First-principles data

crystal  space group  case  functional  remark  highest phonon wavenumber at q = 0 (without LO–TO splitting) [cm-1]  expt.
Sr2SCl2  P-3m1  -  r2SCAN+D3(BJ)  without LO-TO splitting  227  -
alpha-CF4  -  -  r2SCAN+D3(BJ)  without LO-TO splitting  1290  -
VNb2CN2  Amm2  -  DFT-PBEsol  without LO-TO splitting  616  -
VMo3  Immm  -  DFT (r2SCAN)  without LO-TO splitting  288  -
intermetallic TiPd2  I4/mmm  +1% uniaxial strain parallel to [100]  vdW-DF2  without LO-TO splitting  189  -
In4As3Sb  R3m  -1% equibiaxial strain in (0001)  N12  without LO-TO splitting  216  -
Ti2Pt2S3Se5  Pm  -  rVV10  without LO-TO splitting  312  -
cobalt silicide Co3Si  P63/mmc  +1% equibiaxial strain in (10-10)  DFT-PBEsol  without LO-TO splitting  357  -
Ga2AlN2P  P3m1  -  hybrid DFT (HSE06)  without LO-TO splitting  671  -
Rb2TeO2F4  I4/m  -  DFT (r2SCAN)  without LO-TO splitting  832  -
intermetallic TaW6  R-3m  -  hybrid DFT (HSE06)  without LO-TO splitting  206  -
BaB2PbO6  R-3  -  DFT (r2SCAN)  without LO-TO splitting  1213  -
RaS  Fm-3m  -  DFT (r2SCAN)  without LO-TO splitting  133  -
magnesium zirconium nitride MgZrN2  R-3m  -3% equibiaxial strain in (0001)  DFT-PBEsol  without LO-TO splitting  661  -
intermetallic Ca2PdAu  Fm-3m  -1% equibiaxial strain in (110)  SOGGA  without LO-TO splitting  225  -
Au4SnSiBi4  Pm  -0.75% biaxial strain in the (001) plane  DFT-PBEsol  without LO-TO splitting  319  -
barium indium oxide Ba3In2O6  I4/mmm  under +1.5% shear between [110] and [001]  PET-MAD-S 1.6 (machine-learned potential)  without LO-TO splitting  583  -
intermetallic InAlBi2  R3m  -  PET-MAD-S 1.6 (machine-learned potential)  without LO-TO splitting  296  -
Mg3Au2Cu  Cmmm  -  DFT (r2SCAN)  without LO-TO splitting  287  -
dolomite-type SrMgC2O6  -  +1% equibiaxial strain in (0001)  DFT-PBEsol  without LO-TO splitting  1430  -
WIn2PO8  Cmmm  -  DFT (r2SCAN)  without LO-TO splitting  863  -
β-Ge3N4  P63/m  -  DFT-PBEsol  without LO-TO splitting  890  Ge3N4 (Fd-3m): highest zone-centre phonon 856 cm⁻¹ (powder, Raman spectroscopy)
InAl3Sb2As2  Cm  +0.8% equibiaxial strain in (010)  DFT-PBEsol  without LO-TO splitting  343  -
ThCdNAs  R-3m  -0.75% uniaxial strain parallel to [11-20]  DFT (r2SCAN)  without LO-TO splitting  535  -